We ran HSE12s+SOC on Cs2 F6 P1 Rb1 (Fm$\bar{3}$m) and found that its electron effective mass is 1.09 m0.

We ran HSE on Ca2 Ga1 Zn1 (Fm$\bar{3}$m) (remark: without LO-TO splitting) and found that its highest phonon wavenumber at q = 0 (without LO–TO splitting) is 193 1/cm.

We ran rVV10+U on Al2 Li2 S1 Se3 (C2) and found that its G$_{VRH}$ is 19.47 GPa, its Hill-averaged Young's modulus is 50.52 GPa, its polycrystalline Poisson's ratio ν (Hill average) is 0.297, its longitudinal sound speed in the polycrystalline material is 4.671 km/s and its S-wave velocity of the polycrystalline material is 2.509 km/s.

We ran PET-OMAD-S (machine-learned potential) on Cd4 S2 Se3 Zn1 (R3m) (-1% (0001) biaxial strain) (remark: without LO-TO splitting) and found that its highest phonon wavenumber at q = 0 (without LO–TO splitting) is 296 1/cm.

When Al1 Ga3 N3 P1 (P3m1) is calculated with GGA-PBEsol, the θ$_D$ from the mean sound velocity is 531.3 K.

When hcp Co (P6$_3$/mmc) is calculated with EAM (force field), the average volume per atom is 11.1 Å3/atom. In the lab, Co (P63/mmc) shows a volume of 11.08 Å³/atom (diffraction).

We ran r²SCAN on Ag1 Ga1 S1 Te1 (Cc) and found that its lowest optical phonon frequency at Γ (imaginary shown as negative) is 32.51 1/cm.

We ran MACE-MPA-0 (machine-learned potential) on Ga1 Li1 S4 Zn2 (I$\bar{4}$2m) and found that its bulk elastic modulus is 59 GPa.

When Mo1 Nb2 S6 (R$\bar{3}$) is calculated with PBEsol+DMFT, the theoretical band gap is 0.00 eV.

We ran GGA-PBEsol on alpha-quartz SiO$_2$ (P3$_1$21) (remark: doubtful) and found that its Tr(κ$_L$)/3 at 300 K is 5.178 W/(m K), its lattice thermal conductivity perpendicular to the c axis at 300 K is 4.072 W/(m K), its phonon thermal conductivity along the c-axis at 300 K is 7.392 W/(m K) and its isotropic average of the lattice thermal conductivity tensor at 300 K in the absence of isotopic disorder is 5.189 W/(m K). In experiments on it, the thermal conductivity is 7.5 W/(m K) (quartz, 298 K, approximate), the thermal conductivity is 6.5 W/(m K) (α-quartz, single crystal, in the basal plane) and the thermal conductivity is 8.8 W/(m K) (α-quartz, single crystal, along c, 350 K).

We ran PET-OMat-S (machine-learned potential) on Mn3 O4 Zn1 (P$\bar{4}$3m) (remark: not the ground state) and found that its G$_{VRH}$ is 30.20 GPa, its Hill-averaged Young's modulus is 82.90 GPa, its frequency of the highest optical mode at Γ in the computed cell is 478.4 1/cm, its formation energy referenced to the F$\bar{4}$3m phases of ZnO and MnO is -5.087 meV per atom, its polycrystalline Poisson's ratio ν (Hill average) is 0.373 and its longitudinal sound speed in the polycrystalline material is 5.790 km/s.

We ran r²SCAN on Cl2 I4 K2 Zr1 (C2/m) and found that its density ρ is 3.638 g cm⁻³, its ⟨d$_{NN}$⟩ is 2.818 Å, its a is 13.01 Å, its unit cell dimension b is 8.208 Å, its c-axis lattice parameter is 8.138 Å and its lattice angle β of the conventional cell is 128.2 °.

We ran rev-vdW-DF2 on Ge1 Zn3 (Pm$\bar{3}$m) and found that its average volume per atom is 16.6 Å3/atom.

When LiZrNO (Pmmn) is calculated with GGA-PBEsol, the average volume per atom is 10.8 Å3/atom.

When Mo1 Ni3 (P6$_3$/mmc) is calculated with r²SCAN, the resistivity ρ at 300 K is 32.9 micro-ohm cm.

When 2H-InAs is calculated with rev-vdW-DF2 (remark: without LO-TO splitting), the highest phonon wavenumber at q = 0 (without LO–TO splitting) is 207 1/cm. In experiments on InAs (P63mc), the highest zone-centre phonon is 217.2 cm⁻¹ (nanostructure, 78 K, Raman scattering).

When Co1 Ir1 Mg1 Zr1 (F$\bar{4}$3m) is calculated with HSE12, the density of electronic states g(E) within roughly 0.2 eV on either side of the Fermi level is 0.054 states/eV per atom, the G$_{VRH}$ is 109.2 GPa, the Hill-averaged Young's modulus is 271.2 GPa, the elastic modulus C$_{11}$ is 296.5 GPa, the elastic modulus C$_{12}$ is 113.8 GPa and the elastic modulus C$_{44}$ is 123.1 GPa.

When Ge2 Ta2 Ti1 Zr1 (I4mm) is calculated with HSE, the average volume per atom is 17.8 Å3/atom.

When Be1 S1 Te3 Zn3 (R3m) is calculated with r²SCAN, the directionally averaged hole effective mass (harmonic mean) is 0.339 m0.

When 4H-Ge (P63/mmc) (-0.8% uniaxial strain along [11-20]) is calculated with GW (G0W0@HSE06), the theoretical band gap is 0.80 eV.

We ran HISS+SOC on Bi3 Ga3 In2 P2 (R3m) and found that its theoretical band gap is 0.00 eV.

When Ag2 Al1 In1 O4 (P$\bar{3}$m1) (in the unit cell of ScAg$_2$InO$_4$) is calculated with DSH, the theoretical band gap is 2.65 eV.

When Au2 Se2 Si1 Te2 Zn1 (C2) is calculated with HSE, the theoretical band gap is 1.92 eV.

When Ag1 Al1 Cd2 Se4 (I$\bar{4}$) (at a pressure of 2 GPa) is calculated with HSE, the theoretical band gap is 1.82 eV.